Crystal  Space group  System  measured  Functional  Result
Ti2Ru3Al3  P-4m2  Pt_Ru center (next to 4 Al, 4 Ru and 4 Ti), 1-in-12 replacement  -  r2SCAN  D(E) averaged from about 0.4 eV below to about 0.4 eV above EF 0.577 states/eV per atom
AlCu(10-10) surface  R-3m  film thickness 4.8 Å  -  PBE  D(E) averaged from about 0.2 eV below to about 0.2 eV above EF 0.470 states/eV per atom
WSiC2  P3m1  neutral C vacancy (next to 1 Si and 3 W), 32-atom cell, from the pure elements  -  PBEsol  E_form 0.69 eV
trirutile MgTa2O6(001) surface  -  film thickness 18.4 Å  MgTa2O6 (P42/mnm): optical gap = 4.28 eV (at an unstated temperature, from the absorption edge in transmission, on a single crystal)  PBE  calculated band gap 2.76 eV